Calculated properties

Within HSE06, ZnSnN2 (Pm) is found to have a computed minimum vertical gap between the valence and conduction bands of 1.22 eV.
TiMoB8 (Pmmm) was studied in r2SCAN, where its volume equals 8 Å³ per atom.
Within r2SCAN, VGeSb (P4/nmm) is found to have a density ρ of 7.86 g cm⁻³, an E_compound − E_competing phases of 60 meV/atom, a cohesive energy of the solid of 3.86 eV per atom and a DOS at EF of 0.26 per eV per atom.
CmSbBr6 (R3) was studied in r²SCAN+rVV10, where its computed minimum vertical gap between the valence and conduction bands equals 3.10 eV.
Within r2SCAN, cubic perovskite HgCsCl3 is found to have a density ρ of 4.84 g cm⁻³, a cohesive energy of the solid of 2.43 eV per atom and a DOS at EF of 0.034 per eV per atom.
Within r2SCAN, Ni6Ta3Si2 (Im-3m) is found to have a density ρ of 11.53 g cm⁻³, an E_compound − E_competing phases of 69 meV/atom, a cohesive energy of the solid of 6.04 eV per atom and a DOS at EF of 0.68 per eV per atom.
Bi4Cd2Ba2Na (Cmce) was studied in r²SCAN+rVV10, where its total magnetic moment per atom equals 0.0 μB per atom.
thallium(I) orthophosphate (P63) was studied in PBE, where its formation energy from the elements equals -1.5 eV per atom.
Within HSE06, BiPbO2F (Pmn21) is found to have a computed band gap Eg of 3.1 eV.
Within r2SCAN, Al2Hg2Ca (I4/mmm) is found to have a volume of 22 Å³ per atom.
Within r2SCAN, Al2MgCu2Te5 (Cm) is found to have a formation energy from the elements of -0.5 eV per atom.
Mn6Na5Sb4As2 (Cmm2) was studied in r2SCAN, where its formation energy from the elements equals -0.5 eV per atom.
Be6B2O9 (P21) was studied in r2SCAN, where its total magnetic moment per atom equals 0.0 μB per atom.
Within PBE, Li5CsS3 (C2/m) is found to have a density ρ of 2.34 g cm⁻³, an E_compound − E_competing phases of 46 meV/atom and a cohesive energy of the solid of 3.25 eV per atom.
Within HSE06, rhombohedral barium bismuth oxide is found to have a computed minimum vertical gap between the valence and conduction bands of 1.83 eV.
Fe2Mo3O12 (Pbcn) was studied in r²SCAN+U, where its computed minimum vertical gap between the valence and conduction bands equals 2.94 eV.
Lu3IrO6 (R-3) was studied in HSE06, where its computed band gap Eg equals 4.0 eV.
Within r2SCAN, Lu2NiGe6 (Amm2) is found to have a total magnetic moment per atom of 0.0 μB per atom.
LiMg2Sn (F-43m) was studied in r2SCAN, where its density ρ equals 3.44 g cm⁻³, its cohesive energy of the solid equals 2.25 eV per atom and its DOS at EF equals 0.29 per eV per atom.
Within r²SCANh, Sr2RuH4 (Cmcm) is found to have a computed band gap Eg of 0.5 eV.
Tl2Sr (P63/mmc) was studied in r2SCAN, where its volume equals 32 Å³ per atom. In experiments on it, the volume is 30.53 Å³/atom (diffraction).
LaH2S2I (P21/m) was studied in HSE06, where its computed minimum vertical gap between the valence and conduction bands equals 3.40 eV.
Li5SiN3 (C2221) was studied in PBE, where its total magnetic moment per atom equals 0.0 μB per atom.
TiNiN2 (I41/amd) was studied in r²SCAN linear response, where its linear-response Curie–Weiss temperature ΘCW equals -639 K.